crystal  symmetry  system  theory  result  measured
NbTa2TiN4  No. 10  at 6 GPa  r2SCAN  electronic density of states near the Fermi level (within about 0.2 eV) 0.416 states/eV per atom  -
Pd2KO3  No. 166  +0.5% biaxial strain in the (0001) plane  PET-OMat-S (machine-learned potential)  atomic volume 17 A^3/atom  unstrained Pd2KO3 (R-3m): volume 16.66 Å³/atom (293 K, diffraction)
VTiNb2O8  No. 12  +3% shear strain between [010] and [001]  PBE  theoretical energy gap 0.0 eV  -
ScInGa2O6  R3  -  PBE  G_VRH 73.10 GPa; Young's modulus E in the Hill approximation 192.8 GPa; stiffness matrix element C11 303.0 GPa; stiffness matrix element C12 147.6 GPa; stiffness matrix element C13 109.3 GPa  -